ScPt2Si2 [P4/nmm], (100) surface, 11.6 Å film by HSE06 hybrid DFT → theoretical band gap 0.00 eV
MgTa4Rh5 [P4/mmm], (110) surface, 8.2 Å film by DFT (PBEsol) → theoretical band gap 0.00 eV
LaLi3As2 (10-10) [P-3m1], 7.5 Å thick film by HSE12s → theoretical band gap 0.97 eV
ZnNbF6 [R-3], (11-20) surface, 10.5 Å film by HSE06 hybrid DFT → theoretical band gap 0.29 eV
Ga2AgRhLa (1 0 0) [P4/nmm], 8.6 Å thick film by OFR2 → theoretical band gap 0.00 eV
alpha-NaSbS2 (0 0 1), 11.3 Å thick film by DFT (PBEsol) → theoretical band gap 0.38 eV; vs experimental value: NaSbS2 (C2/c): optical gap = 1.73 eV (at room temperature, by diffuse reflectance, on a powder)
Ta2S [P4/nmm] by OFR2 → theoretical band gap 0.00 eV
HfBe2 (11-20) [P6/mmm], 5.6 Å thick film by HSE06 hybrid DFT → theoretical band gap 0.00 eV
stannite-type SnZnCu2S4 by HSE06 hybrid DFT → theoretical band gap 1.32 eV
Be4SeO7 [R3] by DFT (PBEsol) → theoretical band gap 2.86 eV
ordered In0.25Ga0.75VO4 [C2] by HSE06 hybrid DFT → theoretical band gap 3.00 eV
Sc2SbTe (11-20) [R-3m], 8.2 Å thick film by HSE06 hybrid DFT → theoretical band gap 0.00 eV
HfN (10-10) [P6_3/mmc], 13.5 Å thick film by HISS → theoretical band gap 0.00 eV; vs experimental value: bulk HfN (Fm-3m): band gap = 0 eV (a metal, no gap)
TiHf2S4Se2 [Cm] by r²SCAN+D3(BJ) → theoretical band gap 0.49 eV
ordered Hf0.5Ti0.5WO4 [Immm] by BEEF-vdW → theoretical band gap 0.00 eV
Ga3Pt3Mg [R-3] by HSE06 hybrid DFT → theoretical band gap 0.00 eV
PdNb2 (1 0 0) [I4/mcm], 6.3 Å thick film by DFT-LDA → theoretical band gap 0.00 eV
Ag3Au4Pd [I4/mmm] by r²SCAN+SOC → theoretical band gap 0.00 eV
InMgCa3 [Cmcm] by HSE12s → theoretical band gap 0.00 eV
LiBC [P-6m2] by HSE06 hybrid DFT → theoretical band gap 0.00 eV
TiRhPtZn [I-4m2], (100) surface, 4.0 Å film by DFT (PBEsol) → theoretical band gap 0.00 eV
Fe6Cr2V [Immm] by PBEsol+DMFT → theoretical band gap 0.00 eV
Pd6AuZn2 [Fmmm] by HSE06 hybrid DFT → theoretical band gap 0.00 eV
WP2 [Cmc21], (100) surface, 7.9 Å film by HISS → theoretical band gap 0.00 eV; vs experimental value: bulk WP2 (Cmc21): band gap = 0 eV (a metal, no gap)
Al2NP (1 1 0) [Pmc2_1], 6.0 Å thick film by HSE06 hybrid DFT → theoretical band gap 3.00 eV
PdIrGe2 (1 0 0) [Pmn2_1], 7.3 Å thick film by HSE06 hybrid DFT → theoretical band gap 0.00 eV
TlLuS2 (11-20) [R-3m], 3.9 Å thick film by HSE06 hybrid DFT → theoretical band gap 3.33 eV
PtLaI [P-3m1] by HISS → theoretical band gap 1.40 eV
TaZrC2 (0 1 0) [Pmmn], 9.1 Å thick film by BLYP → theoretical band gap 0.00 eV
PtNb8, (110) slab, thickness ~14 Å, Ti replacing the outermost Nb atoms by HSE06 hybrid DFT → theoretical band gap 0.00 eV
CaLaZnIn [F-43m] by HSE06 hybrid DFT → theoretical band gap 0.00 eV
BaH4O2Br2 (0 0 1) [C2/c], 3.8 Å thick film by HSE06 hybrid DFT → theoretical band gap 5.38 eV